DFT results

formula & symmetry & case & functional & remark & result & expt. \\
\hline
SrMgAgSn2 & I-4m2 & - & AM05 & - & enthalpy of formation -0.4 eV/atom & - \\
rock-salt InAs & Fm-3m & - & GFN1-xTB (tight binding) & without LO-TO splitting & highest optical phonon frequency at Γ 208 cm⁻¹ & InAs (F-43m): highest zone-centre phonon 216.3 cm⁻¹ (Raman line scan) \\
Pb2Hg3Te5 & I-4m2 & - & HLE16 & - & theoretical electronic band gap 0.9 eV & - \\
ordered Ta0.25Nb0.75Mo & Pmmm & +0.8% uniaxial strain along [010] & HSE06 & - & average DOS within approximately ±0.2 eV of the Fermi level 0.550 states/eV per atom; total energy per atom referenced to zero strain 0.276 meV/atom; σ (uniaxial, tension positive) 0.972 GPa & - \\
Ru2ZnAl3 & Cmmm & - & HSE06 & - & lowest zone-center optical phonon frequency (negative if imaginary) 95.87 cm⁻¹ & - \\
BaYF5 & P4/mmm & -2.25% biaxial strain in the (001) plane & BLYP & - & total energy per atom referenced to zero strain 9.124 meV/atom; avg. in-plane stress (+ = tension) -4.409 GPa & - \\
Ag2B2Se3S & P1 & - & GGA-PBEsol & - & polycrystalline longitudinal elastic wave velocity v_l 2.889 km/s; polycrystalline transverse sound velocity 1.630 km/s; elastic-constant Debye temperature T_D 197.5 K & - \\
MgLaLuSiO6 & R3 & - & r²SCAN & - & density ρ 7.184 g cm⁻³; average distance from each atom to its closest neighbor 1.924 Å; lattice parameter a 5.359 Å; c lattice constant 12.89 Å; average distance between La and its 12 nearest neighbours 2.687 Å; average distance between Lu and its 12 nearest neighbours 2.669 Å & - \\
HfZrMoAu & P4mm & - & SevenNet-0 (machine-learned potential) & doubtful: it relaxed to a cell whose proportions differ from the given one's by over 8% & volume 20 Å3/atom & - \\
Ti2MoZn3 & P4/mmm & - & HSE06 & - & theoretical electronic band gap 0.0 eV & - \\
Zn6SeSTe4 & I222 & - & r²SCAN & - & m_h* (harmonic average over directions) 0.344 m0 & - \\
rutile lead(IV) oxide & - & -0.75% uniaxial strain along [100] & HSE06 & - & volume 14 Å3/atom & unstrained PbO2 (P42/mnm): volume 13.87 Å³/atom (diffraction) \\